Calculated properties

formula  symmetry  system  method  remark  result  lab value
BaTiO₃ (barium titanate)  No. 6  -  PBE0  -  theoretical maximum bandgap in the neighbourhood of the Fermi energy 3.976 eV; theoretical energy of the lowest unoccupied state relative to the highest occupied state 3.976 eV  BaTiO3 (P4mm): band gap = 3.3 eV (n-type)
YTaN2O  Pmc21  neutral O vacancy, 40-atom cell  DD-RSH-CAM  -  theoretical maximum bandgap in the neighbourhood of the Fermi energy 1.779 eV; theoretical energy of the lowest unoccupied state relative to the highest occupied state 1.740 eV  undoped YTaN2O (alloy, Pnma): band gap = 2.1 eV (diffuse reflectance)
ordered SnS₀.₅Se₁.₅  No. 156  point defect Al_Sn (site 1 of 4), 1/12 substitution  HSE06+D3(BJ)  -  theoretical maximum bandgap in the neighbourhood of the Fermi energy 0.949 eV; theoretical energy of the lowest unoccupied state relative to the highest occupied state 0.000 eV  -
Ag3PtF7  Cm  neutral Pt-on-Ag antisite (8-fold site), 33-atom cell  HSE06  doubtful  theoretical maximum bandgap in the neighbourhood of the Fermi energy 0.891 eV  -
Mg₃Cd₃S₂Se₄  No. 8  -  TASK  -  theoretical maximum bandgap in the neighbourhood of the Fermi energy 3.283 eV; theoretical energy of the lowest unoccupied state relative to the highest occupied state 3.283 eV  -
YScN₂  No. 25  point defect P_N (site 7 of 8), 1/16 substitution  DD-r2SCANH  -  theoretical maximum bandgap in the neighbourhood of the Fermi energy 0.990 eV; theoretical energy of the lowest unoccupied state relative to the highest occupied state 0.990 eV  -
BaYAgS₂Se  No. 63  -  DD-RSH-CAM  -  theoretical maximum bandgap in the neighbourhood of the Fermi energy 2.861 eV; theoretical energy of the lowest unoccupied state relative to the highest occupied state 2.861 eV  -
SiO2  Cmc21  neutral O interstitial, 24-atom cell  r2SCAN  -  theoretical maximum bandgap in the neighbourhood of the Fermi energy 5.083 eV; theoretical energy of the lowest unoccupied state relative to the highest occupied state 5.083 eV  undoped SiO2 (quartz, P3121): band gap = 9.0 eV (approximate)